Crystal	Space group	Case	Method	Volume [Å³ per atom]	measured
RuGa2	Fddd	+0.5% biaxial strain in the (001) plane	SevenNet-l3i5 (machine-learned potential)	14.6	-
Sn$_5$STe$_4$	R$\bar{3}$m	-	PET-OMat-S (machine-learned potential)	31.1	-
RuIrNi$_2$Al$_4$	Pmm2	-	BLYP	13.5	-
hcp Nb	P63/mmc	-	AM05	18.1	Nb (Im-3m): volume = 18.56 Å³/atom (diffraction)
ScAuGa	P-62m	-	PET-OMAD-S (machine-learned potential)	17.8	-
CuCrO$_2$	P6$_3$/mmc	-0.75% (0001) biaxial strain	rigid-ion Morse (force field)	11.1	unstrained CuCrO2 (P63/mmc): volume = 10.92 Å³/atom (diffraction)
C$_{12}$H$_{12}$O$_4$	C2/m	P = 1.5 GPa	PET-OMat-S+D3(BJ) (machine-learned potential)	8.0	C12H12O4 (C2/m) at ambient pressure: volume = 9.20 Å³/atom (293 K, diffraction)
GaSb$_3$S$_3$Te$_3$	Pm	-1% [010] uniaxial strain	r²SCAN+D3(BJ)	27.4	-